When La4NiBe [Amm2, orthorhombic] is calculated with r²SCAN, the cell volume per atom is 29.0 Å3/atom.
When NdBeON [P63mc, hexagonal] is calculated with r²SCAN, the cell volume per atom is 16.2 Å3/atom.
When LaMgPt [P-62m] is calculated with r²SCAN, the cell volume per atom is 23.5 Å3/atom.
When chalcopyrite CuAlTe2 is calculated with r2SCAN+rVV10, the cell volume per atom is 27.1 Å3/atom.
We ran r²SCAN on YAuTe2 [P3m1, trigonal] and found that its cell volume per atom is 30.9 Å3/atom.
We ran r²SCAN on TlBiF4 [P4/mmm] and found that its cell volume per atom is 17.6 Å3/atom.
When SrNiF6 [R-3m, rhombohedral] is calculated with r²SCAN, the cell volume per atom is 12.1 Å3/atom. When SrNiF6 (R-3m) is measured, the volume is 12.02 Å³/atom (diffraction).
We ran r²SCAN on NbRh3B [Pm-3m, cubic] and found that its cell volume per atom is 13.5 Å3/atom.
We ran r²SCAN on Lu2MgSe4 [R-3m] and found that its cell volume per atom is 25.7 Å3/atom.
When RbKZrO3 [C2/m] is calculated with r2SCAN+rVV10, the cell volume per atom is 16.0 Å3/atom.
We ran r²SCAN on LiCd7PdRh15O32 [R3m, rhombohedral] and found that its cell volume per atom is 12.1 Å3/atom.
When InAsO4 [Pnma, orthorhombic] is calculated with r²SCAN, the cell volume per atom is 13.4 Å3/atom.
We ran r²SCAN on BaMgBiF [P4/nmm, tetragonal] and found that its cell volume per atom is 26.9 Å3/atom.
We ran r²SCAN on EuFe2P2 [I4/mmm, tetragonal] and found that its cell volume per atom is 16.6 Å3/atom.
When BaNiSn3 [I4mm, tetragonal] is calculated with PBE, the cell volume per atom is 26.2 Å3/atom.
We ran r²SCAN on ThNi4In [F-43m, cubic] and found that its cell volume per atom is 15.1 Å3/atom.
We ran r2SCAN+rVV10 on Cs2LiAlCl6 [Fm-3m, cubic] and found that its cell volume per atom is 24.9 Å3/atom.
We ran r²SCAN on sellaite (MgF2) and found that its cell volume per atom is 10.8 Å3/atom. Measurements on MgF2 (P42/mnm) find a volume of 10.73 Å³/atom (diffraction).
When IrB [P-6m2, hexagonal] is calculated with r2SCAN+rVV10, the cell volume per atom is 10.7 Å3/atom.
When K2BeO2 [P21/c, monoclinic] is calculated with r2SCAN+rVV10, the cell volume per atom is 15.6 Å3/atom.
When LuCuIn [P-62m, hexagonal] is calculated with r²SCAN, the cell volume per atom is 19.9 Å3/atom.
We ran r2SCAN+rVV10 on Sr2AsI [R-3m] and found that its cell volume per atom is 35.4 Å3/atom.
When PbPtO2 [Imma] is calculated with r2SCAN+rVV10, the cell volume per atom is 15.2 Å3/atom.
When CaMg2PdSi [I4/mmm] is calculated with r²SCAN, the cell volume per atom is 20.3 Å3/atom.
When Al3AsTe3 [Cm, monoclinic] is calculated with HSE06+D3, the cell volume per atom is 27.3 Å3/atom.
We ran r2SCAN+rVV10 on Ag2ZrCl6 [P-31m, trigonal] and found that its cell volume per atom is 23.9 Å3/atom.
When Sr2AlNbO6 [R-3m] is calculated with r²SCAN, the cell volume per atom is 11.9 Å3/atom.
We ran r2SCAN+rVV10 on KAcRh4As4 [P4/mmm, tetragonal] and found that its cell volume per atom is 20.5 Å3/atom.
When Cs3Sb2Cl9 [R3m] is calculated with r2SCAN+rVV10, the cell volume per atom is 31.4 Å3/atom. In experiments on Cs3Sb2Cl9 (P321), the volume is 33.68 Å³/atom (diffraction).
When Pt5Si2 [I4/mcm, tetragonal] is calculated with r²SCAN, the cell volume per atom is 14.7 Å3/atom.
When Ac2PbSb [R-3m] is calculated with r²SCAN, the cell volume per atom is 40.1 Å3/atom.
When AcPdSi3 [I4mm, tetragonal] is calculated with r²SCAN, the cell volume per atom is 19.3 Å3/atom.